YRh2GaSi (P4/nmm), Hf substituting for Y, 1 in 8
functional: PET-OMat-S (machine-learned potential)
substitution energy: 1.00 eV

TlAg2NaSe2(11-20) slab (No. 164), 11.1 Å slab
functional: HISS+SOC
calculated direct band gap: 1.407 eV

Sr3Ga3Ge2TaO14 (No. 150), silicon at the gallium position, 1/6 substitution
functional: HSE06
remark: doubtful: it includes the strain energy of another functional's geometry
substitution energy: -0.22 eV

Ni3N (P6322), P substituting for N, 25% P
functional: HSE06
density of states within about 0.4 eV of the Fermi energy: 0.351 states/eV per atom

Li14MnCuO9 (P3)
functional: PBEsol
ΔEf: -1.69 eV/atom

Co4Mg3Si4 (No. 217), zinc at the magnesium position, 1/12 substitution
functional: r2SCAN+SOC
substitution energy: 0.81 eV

MoTa2S5Se (No. 8)
functional: MS1
density of states within about 0.2 eV of the Fermi energy: 0.578 states/eV per atom

ordered MnBr0.5I2.5 (No. 38)
functional: PBEsol+DMFT
largest local d moment surviving at long times in the paramagnet: 4.310 μB
maximum short-time (τ = 0) d-shell moment: 4.403 μB

AlCo2Si2 (No. 164), thallium at the aluminum position, 1/6 substitution
functional: AM05
remark: doubtful: it includes the strain energy of another functional's geometry
substitution energy: 3.36 eV

Au (R-3m), (0001) surface, 7.1 Å film
functional: PBEsol+D3(BJ)
density of states within about 0.2 eV of the Fermi energy: 0.327 states/eV per atom

GaAuAgTi (No. 129)
functional: MACE-MPA-0 (machine-learned potential)
volume per atom: 17.0 Å³ per atom

CdSbO2Cl(110) slab (No. 11), 13.2 Å slab
functional: r2SCAN+rVV10
calculated direct band gap: 2.982 eV

Pb7Pt2Pd (No. 42)
functional: EAM (force field)
frequency of the highest optical mode at Γ in the computed cell: 119.9 cm-1

CoPtNi2Al4 (P4mm), Ir substituting for Co, 1 in 4
functional: r2SCAN
remark: doubtful: it includes the strain energy of another functional's geometry
substitution energy: -0.85 eV

Zn4Cu5Ag (No. 123)
functional: SevenNet-0 (machine-learned potential)
G_VRH: 12.91 GPa
Hill Young's modulus EH: 37.28 GPa
elastic tensor component C11: 110.3 GPa
elastic tensor component C12: 109.6 GPa
elastic tensor component C13: 108.5 GPa
elastic tensor component C33: 114.6 GPa

MnPdTe4 (C2/m), (010) surface, 4.0 Å film
functional: HSE06
remark: doubtful: it includes the strain energy of another functional's geometry
γ_surf: 0.31 J m-2

AlGeO3(10-10) slab (No. 162), 8.4 Å slab
functional: PBEsol
CBM depth below vacuum: 3.71 eV

Pd4PtTa2 (No. 12)
functional: MACE-MPA-0 (machine-learned potential)
lowest zone-center optical phonon frequency (negative if imaginary): 92.44 cm-1

A15 Nb3Te, yttrium at the niobium position, 1/24 substitution
functional: rev-vdW-DF2
density of states within about 0.4 eV of the Fermi energy: 0.544 states/eV per atom

Rh2MgSi (No. 123)
functional: r2SCAN
density of states within about 0.4 eV of the Fermi energy: 0.334 states/eV per atom

rocksalt CdS (No. 225), gadolinium at the cadmium position, 1/16 substitution
functional: HSE06
calculated max. energy gap near EF: 1.180 eV
calculated HOMO-LUMO gap: 0.000 eV
experimental value: undoped CdS (P63mc): band gap 2.5 eV

In3Rh2 (No. 164)
functional: PET-OMAD-S (machine-learned potential)
ΔEf: -0.39 eV/atom

Pt5Pd4 (Immm), (001) surface, 17.5 Å film
functional: MS-PBEl
remark: doubtful: it includes the strain energy of another functional's geometry
γ_surf: 1.99 J m-2

orthorhombic AlAgO2, lead at the aluminum position, 1/8 substitution
functional: MACE-MPA-0+D3(BJ) (machine-learned potential)
substitution energy: 6.29 eV